A freestanding sheet of FeVBr6 in R3 (number of layers: 1) was studied in rev-vdW-DF2 (remark: not the ground state), where its net magnetization equals 0.8 Bohr magnetons per atom. Within r²SCAN, Ni6CoMn in P4/mmm is found to have a net magnetization of 1.3 Bohr magnetons per atom. Experimentally, AlFe2Cr (Fm-3m) has a saturation moment per atom of 0.417 μB (L2_1). Within PBEsol, L21 AlFe2Cr is found to have a net magnetization of 0.2 Bohr magnetons per atom. A sheet of TiVS4 in P2/m (1 layer) was studied in PBE+D3(BJ), where its net magnetization equals 0.1 Bohr magnetons per atom. Within PBE, the (111) face of gamma′-Co3Ti (thickness t = 8.2 Å) is found to have a net magnetization of 0.7 Bohr magnetons per atom. A thin film exposing the (110) face of MgO (≈10 Å thick, Mg → Ni substitution at the outermost Mg sites) was studied in r²SCAN, where its net magnetization equals 0.3 Bohr magnetons per atom. The (111) face of Co in Fm-3m (thickness t = 10.0 Å) was studied in PBE, where its net magnetization equals 1.6 Bohr magnetons per atom. Within PBE, the (110) face of ZnMn in Pm-3m (thickness t = 8.3 Å) is found to have a net magnetization of 1.6 Bohr magnetons per atom. Within PBE, the (110) face of CoRuTaTi in P4mm (thickness t = 6.5 Å) is found to have a net magnetization of 0.1 Bohr magnetons per atom. Within PBEsol, the (100) face of C38-type AlMnGe (thickness t = 3.9 Å) is found to have a net magnetization of 1.0 Bohr magnetons per atom. Within r²SCAN, ordered MnGa0.5Al0.5 in Pmmm is found to have a net magnetization of 1.3 Bohr magnetons per atom. When NiMnO3 (R-3) is measured, the saturation moment per atom is 0.088 μB (298 K, room temperature, not ground state). Within PBE, ilmenite-type NiMnO3 (remark: not the ground state; doubtful) is found to have a net magnetization of 1.0 Bohr magnetons per atom. Within PBEsol, a thin film exposing the (0001) face of Co3Ta (~10 Å thick) is found to have a net magnetization of 0.5 Bohr magnetons per atom. AlMn2B2 MAB phase was studied in TPSS, where its net magnetization equals 0.2 Bohr magnetons per atom. Within revPBE, the (10-10) face of Ni2Pd in P-3m1 (thickness t = 11.4 Å) is found to have a net magnetization of 0.6 Bohr magnetons per atom. Experiment gives H4FeO2Cl2 (C2/m) a saturation moment per atom of 0.4722 μB (in a saturating field, 4 K, static-field magnetization). Within PBE, rokühnite (H4FeO2Cl2) is found to have a net magnetization of 0.4 Bohr magnetons per atom. Experimentally, Fe0.8Ni0.2 (alloy) has a saturation moment per atom of 2.22 μB. Within PBEsol, NiFe4 in C2/m is found to have a net magnetization of 2.1 Bohr magnetons per atom. VSn2S6 in C2/m was studied in r2SCAN+rVV10, where its net magnetization equals 0.1 Bohr magnetons per atom. The (100) face of MnCdS2 in Pmn2_1 (thickness t = 6.1 Å) was studied in PBE, where its net magnetization equals 1.2 Bohr magnetons per atom. ReAgLiI6 in R3 was studied in rev-vdW-DF2, where its net magnetization equals 0.3 Bohr magnetons per atom. Within PBE, a thin film exposing the (0001) face of MnNb2 (t_film ≈ 11 Å, surface ∥ parent {111}_cubic, outermost Nb → Ti) is found to have a net magnetization of 0.1 Bohr magnetons per atom. alpha-TiBr3 was studied in LDA, where its net magnetization equals 0.2 Bohr magnetons per atom. RuNbO4 in P2_1/c was studied in rSCAN, where its net magnetization equals 0.2 Bohr magnetons per atom. Within PBEsol, the (100) face of Co2La2O3Se2 in I4/mmm (thickness t = 6.0 Å) (remark: not the ground state) is found to have a net magnetization of 0.4 Bohr magnetons per atom. The (11-20) face of FeCo in P-6m2 (thickness t = 4.8 Å) was studied in PBEsol (remark: doubtful), where its net magnetization equals 2.3 Bohr magnetons per atom. Within PBE, the (10-10) face of CrTiS2 in P-3m1 (thickness t = 8.8 Å) is found to have a net magnetization of 0.9 Bohr magnetons per atom. The (010) face of CoRh in Amm2 (thickness t = 3.7 Å) was studied in r²SCAN, where its net magnetization equals 1.6 Bohr magnetons per atom. V3TiO8 in P2/m was studied in r²SCAN, where its net magnetization equals 0.2 Bohr magnetons per atom. Within rVV10, Sn2V2S6TeSe in P3m1 is found to have a net magnetization of 0.2 Bohr magnetons per atom. Li6VBr4Cl4 in I4/mmm was studied in LDA, where its net magnetization equals 0.2 Bohr magnetons per atom. Fe6LiSi4 in R-3m was studied in LAK, where its net magnetization equals 1.2 Bohr magnetons per atom. Cu5Pt3Co4 in Pmm2 was studied in PBE, where its net magnetization equals 0.6 Bohr magnetons per atom.